Computed values

| compound | space group | system | measured | functional | remark | result |
|---|---|---|---|---|---|---|
| Li4ZnP2 | R-3m | - | - | MACE-MPA-0 (machine-learned potential) | - | shear modulus (Hill average) 15.29 GPa; Young's modulus (Hill average) 40.15 GPa; elastic constant C11 72.65 GPa; elastic constant C12 20.48 GPa; elastic constant C13 10.20 GPa; elastic constant C33 95.92 GPa |
| KRbSe$_{2}$O$_{8}$F$_{2}$ | P1 | -1% equibiaxial strain in (010) | - | HSEsol | - | theoretical band gap 5.18 eV |
| Ti$_{2}$Cu$_{3}$ | I4/mmm | +0.5% equibiaxial strain in (001) | - | HISS | - | density of states within about 0.2 eV of the Fermi level 0.364 states/eV per atom; spin polarisation near the Fermi level -12.86 % |
| C$_{6}$H$_{12}$N$_{2}$S$_{4}$Sn | C2/c | - | - | DFT (LDA) | doubtful: it relaxed to a cell whose proportions differ from the given one's by over 8% | theoretical smallest direct gap 2.516 eV |
| NaAcPb₂S₄ | Cccm, orthorhombic | - | - | hybrid DFT (HSE06) | - | density 6.141 g/cm³; mean distance to the nearest neighbour 2.956 Å; lattice constant a 8.501 Å; lattice constant b 11.88 Å; lattice constant c 8.493 Å |
| W$_{2}$CrMn$_{3}$ | R$\bar{3}$m | - | - | DFT (PBEsol) | - | formation energy -0.08 eV per atom |
| LaCu | P63/mmc | - | - | DFT (LDA) | - | density of states within about 0.2 eV of the Fermi level 0.844 states/eV per atom |
| Mg$_{7}$MnO$_{8}$ | P4/mmm | - | - | DFT (PBEsol) | - | largest spin moment on one atom 4.363 μB |
| VPt$_{4}$S$_{6}$Se$_{4}$ | P3m1 | - | - | r2SCAN+rVV10 | - | theoretical band gap 0.00 eV |
| CsYCdCl$_{6}$ | P312 | - | - | DFT (r2SCAN) | - | mean electron effective mass 0.82 electron masses |
| Cu$_{2}$ZnCdGa$_{2}$S$_{6}$ | P1 | +2.4% equibiaxial strain in (001) | - | DD-RSH-CAM | - | theoretical smallest direct gap 2.125 eV |
| CoPtBr$_{6}$ | C2/m | AFM, alternating (001) planes | - | hybrid DFT (HSE06) | - | net magnetic moment 0.00 μB per atom |
| Zr$_{2}$TiVS$_{8}$ | P$\bar{3}$m1 | - | - | SevenNet-0+D3(BJ) (machine-learned potential) | without LO-TO splitting | highest zone-center phonon frequency 350 cm⁻¹ |
| InGa$_{4}$AlN$_{6}$ | P3 | - | - | PET-OMAD-S (machine-learned potential) | - | bulk modulus 173 GPa |
| WRu$_{4}$ | I4/m | - | - | HSE12s | - | bulk modulus 358 GPa |
| ordered chalcopyrite ZnSnP$_{2}$ | - | under biaxial strain of +3% in the (110) plane, other dimensions fixed | - | hybrid DFT (HSE06) | - | mean distance to the nearest neighbour 2.465 Å; shortest distance from P to its first shell of neighbours 2.439 Å; longest distance from P to its first shell of neighbours 2.563 Å |
| LiNbTe2 | P63/mmc | - | - | mTASK | - | theoretical band gap 0.95 eV |
| B$_{2}$Cl$_{3}$I$_{3}$ | P$\bar{6}$ | - | - | HSE06+BSE | - | binding energy of the lowest direct exciton 2.483 eV; energy of the lowest bright exciton 2.652 eV |
| NaCd$_{2}$InS$_{4}$ | I$\bar{4}$2m | fixed AgCd$_{2}$InS$_{4}$ cell | - | revM06 | - | theoretical band gap 4.15 eV |
| Au$_{4}$Cu | I4/mmm | - | - | DFT (PBEsol) | - | density of states within about 0.2 eV of the Fermi level 0.303 states/eV per atom |
| LuGa$_{2}$ | P6/mmm | - | - | r2SCAN+SOC | - | formation energy -0.63 eV per atom |
| In$_{2}$Sc$_{3}$N$_{5}$ | R3m | - | - | DFT (PBEsol) | - | hole mass (harmonic mean over directions) 0.466 m_e |
| FeCu | P4/mmm | - | - | MACE-MPA-0 (machine-learned potential) | without LO-TO splitting | highest zone-center phonon frequency 247 cm⁻¹ |
| TlIrCrO6 | P312 | - | - | DFT (PBEsol) | doubtful | formation energy -1.13 eV per atom |
| Nb2Co5NiAl4 | I4/mmm | - | - | PET-OMat-S (machine-learned potential) | - | formation energy -0.45 eV per atom |
| GaBN$_{2}$ | P3m1 | +2% equibiaxial strain in (0001) | - | DSH | - | theoretical smallest direct gap 5.197 eV |
| In$_{4}$BAs$_{3}$Sb$_{2}$ | R3m | +0.5% equibiaxial strain in (11$\bar{2}$0) | - | DFT (PBEsol) | - | energy relative to the unstrained cell 0.393 meV/atom; mean in-plane stress, positive in tension 0.524 GPa |
| Re$_{3}$Pb | P4mm | - | - | mBEEF | - | density of states within about 0.4 eV of the Fermi level 0.762 states/eV per atom |
| CdIn$_{2}$SiO$_{6}$ | R3 | 62% unlike-species pairs, R3 ordering | - | DFT (r2SCAN) | - | formation energy -1.96 eV per atom |
| Cu$_{3}$TeO$_{3}$F$_{3}$ | R3 | - | - | DFT (r2SCAN) | - | volume 12.3 Å³ per atom |
| CaCu$_{4}$Sb$_{12}$ | Im$\bar{3}$ | - | - | DFT (PBEsol) | - | bulk modulus 65 GPa |
| orthorhombic tridymite (SiO2) | C2221 | +1.6% biaxial strain in the (010) plane | unstrained SiO2 (C2221): volume = 15.08 Å³/atom (diffraction) | TM | - | volume 14.6 Å³ per atom |